Calculated properties

crystal & symmetry & theory & remark & calculated band gap [eV] & measured \\
\hline
skutterudite Sn3Ir2Te3 & R-3 & HSE06 hybrid DFT & - & 1.09 & - \\
Ga2Si2O7 & P21/c & DD-r²SCANH with spin-orbit coupling & - & 7.80 & - \\
chalcopyrite AlAgSe2 & I-42d, No. 122 & HSE06 hybrid DFT & - & 2.31 & band gap 2.55 eV \\
BaAl2O4 & P63 & HSE06 hybrid DFT & - & 5.77 & - \\
Ti2Gd2O7 pyrochlore & - & r2SCAN meta-GGA & - & 3.19 & band gap 3.5 eV (cubic pyrochlore) \\
Hg3GeO4 & P1, No. 1 & r²SCANh & - & 3.11 & - \\
Hg(CN)2 & I-42d & HSE06 hybrid DFT & - & 5.98 & - \\
Ag2SiTe2Se & Cmc2_1, No. 36 & HSE06 hybrid DFT & - & 1.08 & - \\
V2Cu3O8 & P-1, No. 2 & r²SCAN+U & - & 1.72 & band gap 2.18 eV (powder, diffuse reflectance) \\
gamma-Si3N4 & Fd-3m, No. 227 & r2SCAN meta-GGA & - & 4.03 & band gap 5.05 eV (γ, spinel) \\
LiBC4N4 & P-43m, No. 215 & r2SCAN meta-GGA & - & 6.87 & - \\
MgCaSi2O6 diopside & - & HSE06 hybrid DFT & - & 6.96 & - \\
Nb2SrBa3O9 & P-3m1, No. 164 & DD-r²SCANH with spin-orbit coupling & - & 5.39 & - \\
NdKGeS4 & P2_1, No. 4 & HSE06 hybrid DFT & 4f levels left out & 3.33 & - \\
Si3As4 & I-42m & DD-RSH-CAM with spin-orbit coupling & - & 0.42 & - \\
Hf2ZnO5 & Cmcm, No. 63 & HSE06 hybrid DFT & - & 5.69 & - \\
MoMg3N4 & Pmn2_1, No. 31 & an optimally tuned hybrid with spin-orbit coupling & - & 4.56 & - \\
MgCoZn & Imma & r2SCAN meta-GGA & - & 0.00 & - \\
Th2N2Te & I4/mmm, No. 139 & HSE06 hybrid DFT & - & 2.35 & - \\
GaCuBa & P2_13, No. 198 & r2SCAN meta-GGA & - & 0.00 & - \\
GaInS3 & Cmc2_1, No. 36 & DD-r²SCANH with spin-orbit coupling & - & 3.26 & GaInS3 (P61): band gap 2.73 eV (imaging spectroscopic ellipsometry) \\
Zn3MgS4 & P-43m, No. 215 & HSE06 hybrid DFT & - & 3.62 & Zn0.75Mg0.25S (alloy, P63mc): band gap 3.95 eV (film, 300 K, optical transmission) \\
CaGeF6 & R-3 & HSE06 hybrid DFT & - & 8.99 & - \\
GaCsO2 & Fd-3m, No. 227 & HSE06 hybrid DFT & - & 4.79 & - \\
cubic HfPbO3 & - & DD-r²SCANH with spin-orbit coupling & - & 3.56 & HfPbO3 (perovskite, Pbam): band gap 3.4 eV (optical measurement) \\
Ti4CO & I4_1md, No. 109 & r2SCAN meta-GGA & - & 0.00 & - \\
RbIn3O5 & Pnma & r²SCANh & - & 2.92 & - \\
Zn3Ta2O8 & C2/c & HSE06 hybrid DFT & - & 5.55 & band gap 4.5 eV (powder, UV-Vis diffuse reflectance) \\
ZnCaSi3O8 & P-1, No. 2 & HSE06 hybrid DFT & - & 6.08 & - \\
Rh4Ru & R-3m, No. 166 & r2SCAN meta-GGA & - & 0.00 & - \\
Sc2OSe2 & Pnma, No. 62 & HSE06 hybrid DFT & - & 2.11 & - \\
ZnNiY2Si2 & Pmm2, No. 25 & r2SCAN meta-GGA & - & 0.00 & - \\